Computed values

RPBE predicts that double perovskite WMgBa2O6 in Fm-3m, cubic (remark: without LO-TO splitting) has a highest phonon wavenumber at q = 0 (without LO–TO splitting) of 760 cm^-1. In experiments on it, the highest zone-centre phonon is 812 cm⁻¹ (powder, Raman).

vdW-DF3-opt2 predicts that rutile ZnF2 (remark: without LO-TO splitting) has a highest phonon wavenumber at q = 0 (without LO–TO splitting) of 502 cm^-1. Measurements on it find a highest zone-centre phonon of 522 cm⁻¹ (rutile, B2g Raman).

BLYP predicts that ZrSiS in P4/nmm, tetragonal (remark: without LO-TO splitting) has a highest phonon wavenumber at q = 0 (without LO–TO splitting) of 317 cm^-1. As measured, it has a highest zone-centre phonon of 347 cm⁻¹ (tetragonal PbFCl-type, single crystal, 300 K, Raman spectroscopy).

r²SCAN-L gives AlNb2C MAX phase in P63/mmc, hexagonal (remark: without LO-TO splitting) a highest phonon wavenumber at q = 0 (without LO–TO splitting) of 621 cm^-1.

revPBE gives zinc-blende InAs in F-43m (remark: without LO-TO splitting) a highest phonon wavenumber at q = 0 (without LO–TO splitting) of 194 cm^-1. Experimentally, it has a highest zone-centre phonon of 214.8 cm⁻¹.

rev-vdW-DF2 predicts that chalcostibite CuSbS2 (remark: without LO-TO splitting) has a highest phonon wavenumber at q = 0 (without LO–TO splitting) of 329 cm^-1. Experimentally, CuSbS2 (chalcostibite, Pnma) has a highest zone-centre phonon of 335 cm⁻¹ (film, Raman).

DFT (PBE) predicts that zircon-type VYbO4 (remark: without LO-TO splitting) has a highest phonon wavenumber at q = 0 (without LO–TO splitting) of 866 cm^-1. Measurements on VYbO4 (I41/amd) find a highest zone-centre phonon of 901 cm⁻¹ (Raman).

optB88-vdW predicts that perovskite KCoF3 in Pm-3m (remark: without LO-TO splitting) has a highest phonon wavenumber at q = 0 (without LO–TO splitting) of 421 cm^-1. In the lab, KCoF3 (Pm-3m) shows a highest zone-centre phonon of 423 cm⁻¹ (at room temperature, by infrared reflectivity, on a single crystal).

DFT (PBEsol) predicts that CuAs2O4 in P42/mbc (remark: without LO-TO splitting) has a highest phonon wavenumber at q = 0 (without LO–TO splitting) of 750 cm^-1. In experiments on it, the highest zone-centre phonon is 806.4 cm⁻¹ (tetragonal trippkeite (schafarzikite type), 295 K, Raman spectroscopy).

vdW-DF2 gives Ru2USi2 in I4/mmm, tetragonal (remark: without LO-TO splitting) a highest phonon wavenumber at q = 0 (without LO–TO splitting) of 364 cm^-1. In experiments on it, the highest zone-centre phonon is 434 cm⁻¹ (body-centred tetragonal, single crystal, 300 K, Raman scattering).

r²SCAN+D4 gives 3R-InCuO2 (remark: without LO-TO splitting) a highest phonon wavenumber at q = 0 (without LO–TO splitting) of 678 cm^-1. Experimentally, it has a highest zone-centre phonon of 678 cm⁻¹ (3-layer polytype, powder, Raman).

DFT-LDA predicts that Pd2EuSi2 in I4/mmm, tetragonal (remark: without LO-TO splitting) has a highest phonon wavenumber at q = 0 (without LO–TO splitting) of 385 cm^-1. In the lab, Pd2EuSi2 (I4/mmm) shows a highest zone-centre phonon of 339 cm⁻¹ (tetragonal ThCr2Si2-type, single crystal, 300 K, Raman scattering).